Calculated properties

We ran HISS+SOC on SnBiSe (P3m1) and found that its calculated energy band gap is 0.00 eV.

When ScCo₂Al (Pm3̄m) is calculated with PBEsol, the calculated energy band gap is 0.00 eV.

We ran HSE06 on a (100)-oriented film of MgHfBi (~11 Å thick ({110} of the parent tetragonal lattice), outermost Mg replaced by Al) and found that its calculated energy band gap is 0.00 eV.

When PbSnSe₂ (P4/nmm) is calculated with HSE03 (remark: doubtful: the k-points may have missed a band edge, or a crossing of bands), the calculated energy band gap is 0.16 eV.

When ordered Sn₀.₅Si₀.₅O₂ (C222₁) is calculated with AM05, the calculated energy band gap is 2.81 eV.

We ran HSE06 on Y₃GaSe₂ (Immm) and found that its calculated energy band gap is 0.00 eV.

We ran r2SCAN on the Y₄Ir₂Pd(101̄1) surface (R3̄m) (8.2 Å thick layer) and found that its calculated energy band gap is 0.00 eV.

We ran HSE06 on ordered Mg₁.₅Zn₁.₅La (R3m) and found that its calculated energy band gap is 0.00 eV.

When the (110) surface of PbS2 (Pa-3) (9.7 Å film) is calculated with PBEsol, the calculated energy band gap is 1.14 eV.

We ran HSE06+D3 on an atomically thin sheet of Hf₂Zr₂TiSe₁₀ (Cm) (1-layer) and found that its calculated energy band gap is 0.96 eV.

We ran HSE12s on Nb3Rh7 (C2/m) and found that its calculated energy band gap is 0.00 eV.

We ran rMGGAC on silicon(IV) sulfide (P2₁/c) and found that its calculated energy band gap is 3.86 eV.

Measurements on In3PAs2 (alloy, F-43m) find a band gap of 0.7 eV (0 K, transmission edge and photoluminescence). We ran r2SCAN on In₃PAs₂ (Pm) and found that its calculated energy band gap is 0.36 eV.

When the thallium chloroplatinate(111) surface (Fm3̄m) (16.8 Å thick layer) is calculated with PBEsol, the calculated energy band gap is 1.53 eV.

We ran HSE06 on PdPtSi (P4/nmm) and found that its calculated energy band gap is 0.00 eV.

When the Sc₂Se(100) surface (Pnma) (10.8 Å thick layer) is calculated with HSE12, the calculated energy band gap is 0.00 eV.

We ran vdW-DF3-opt2 on the CaZn₃Ge₂(100) surface (C2/m) (21.5 Å thick layer) and found that its calculated energy band gap is 0.00 eV.

We ran GW (G₀W₀@PBEsol) on the In₂SnSe(110) surface (I4̄2d) (4.5 Å thick layer) and found that its calculated energy band gap is 2.21 eV.

When Y₄InSeS₂ (I4̄m2) is calculated with r2SCAN, the calculated energy band gap is 0.00 eV.

We ran HSE06 on MgCdZn3Te5 (R3m) and found that its calculated energy band gap is 1.90 eV.

When the (010) surface of In2AlSb3 (Cmc21) (9.1 Å film) is calculated with LDA, the calculated energy band gap is 0.00 eV.

When NaLiInGaS4 (C2) is calculated with PBEsol, the calculated energy band gap is 2.46 eV.

We ran TASK on ZnCd₂HgTe₄ (P4̄2m) and found that its calculated energy band gap is 1.25 eV.

We ran HSE06 on Ga₃B₂NP₄ (R3m) and found that its calculated energy band gap is 0.44 eV.